DFT results

At the PBE0 level, CsDyCdSe3 [Cmcm] (on the r2SCAN+rVV10 structure) (remark: 4f levels left out) shows a calculated E_g of 3.77 eV. As measured, it has a band gap of 2.57 eV (single crystal, (010) face).

According to PBEsol, C15 LaPt2 [#227] has an atomic volume of 19.4 A^3/atom. When it is measured, the volume is 19.43 Å³/atom (diffraction).

According to vdW-DF-cx, antifluorite Rb2S [#225] has a formation energy per atom of -1.09 eV per atom. When it is measured, the formation enthalpy is -83.2 kcal/mol (298 K).

At the PBE level, VOCl [Pmmn] shows a cell length b of 3.761 Å and a c-axis lattice parameter of 8.993 Å. As measured, it has a = 3.3, b = 3.78, c = 7.91 Å (diffraction, on the paper's own axes).